As measured, unstrained BiNbO4 (P-1) has a volume of 13.55 Å³/atom (diffraction).
Q: What does PBEsol give for bismuth niobate [C2/c] ((010)-plane biaxial strain: +1.5%)?
A: The cell volume per atom is 13.2 Å3/atom.